ZnCdCu4O6 [Pmm2]
functional: SevenNet-l3i5 (machine-learned potential)
B0: 69 GPa

InGa3As3Sb [#6]
functional: optPBE-vdW
B0: 49 GPa

YHfZr [#156]
functional: SevenNet-l3i5 (machine-learned potential)
B0: 75 GPa

TiAuZn [#99]
functional: PET-OMat-S (machine-learned potential)
B0: 112 GPa

CaVZnF6 [#149]
functional: MACE-MPA-0+D3(BJ) (machine-learned potential)
B0: 81 GPa

Y2Cl2I3Br [P1]
functional: HSE06+D3(BJ)
B0: 12 GPa

Mo2VC2 [#166]
functional: PET-OMat-S (machine-learned potential)
B0: 262 GPa

Mn2OSe [I-42d]
functional: PET-OMat-S (machine-learned potential)
remark: not the ground state
B0: 71 GPa

Pd2Mg3 [#164]
functional: GGA-PBEsol
B0: 75 GPa

Rb4SeSO6 [#156]
functional: SevenNet-0 (machine-learned potential)
B0: 19 GPa

Al4GeSiO10 [#38]
functional: rigid-ion Morse (force field)
remark: doubtful: it relaxed to a cell whose proportions differ from the given one's by over 8%
B0: 198 GPa

MgCdPbSiPAs3 [#1]
functional: SevenNet-0 (machine-learned potential)
B0: 46 GPa

scheelite ZrGeO4, external pressure of 5 GPa
functional: GGA-PBEsol
B0: 246 GPa
lab value: ZrGeO4 (I41/a): bulk modulus = 238 GPa (high-pressure angle-dispersive powder X-ray diffraction)

Nb3Co [#225]
functional: HISS
B0: 198 GPa

Mg4S3Te [#160]
functional: PET-OMAD-S (machine-learned potential)
B0: 47 GPa

AuNiSn [#129]
functional: GGA-PBEsol
B0: 128 GPa

AuAgSn [#216]
functional: GGA-PBEsol
B0: 91 GPa

InAlB2SbP3 [#25]
functional: PET-MAD-S 1.6 (machine-learned potential)
B0: 93 GPa

TeO3 [R-3c], at 6 GPa
functional: r2SCAN meta-GGA
B0: 145 GPa

Mn2Co3RuSn2 [Fmmm]
functional: GGA-PBEsol
B0: 194 GPa

CrCo8 [#139]
functional: GGA-PBEsol
remark: doubtful
B0: 229 GPa

Ti3PdAg2 [#123]
functional: GGA-PBEsol
B0: 141 GPa

Lu2OSeF2 [R-3m]
functional: GGA-PBEsol
B0: 123 GPa

NaGaSnO4 [I-4]
functional: GGA-PBEsol
B0: 40 GPa

La2Zn2AsP [C2/m]
functional: PET-OMat-S (machine-learned potential)
B0: 72 GPa

Sc4ZnCd3Sn4 [#44]
functional: GGA-PBEsol
B0: 74 GPa

Ir2NiCuAl4 [Cmmm]
functional: HSE06 hybrid DFT
B0: 188 GPa

BaMgSiSn2 [#119]
functional: GGA-PBEsol
B0: 43 GPa

CrB-type CaSi
functional: PET-OMAD-S (machine-learned potential)
B0: 54 GPa

ScTaN2O [#46]
functional: GGA-PBEsol
B0: 230 GPa

LuHBr2 [#194]
functional: rVV10
B0: 33 GPa

TaCrC [P3m1]
functional: HSE06 hybrid DFT
B0: 272 GPa